Computed values

In experiments on unstrained AlN (P63mc), the volume is 10.43 Å³/atom (diffraction). 2H-aluminum nitride (-2.4% equibiaxial strain in (10-10)) was studied in GGA-PBEsol, where its volume equals 10.1 Å³/atom.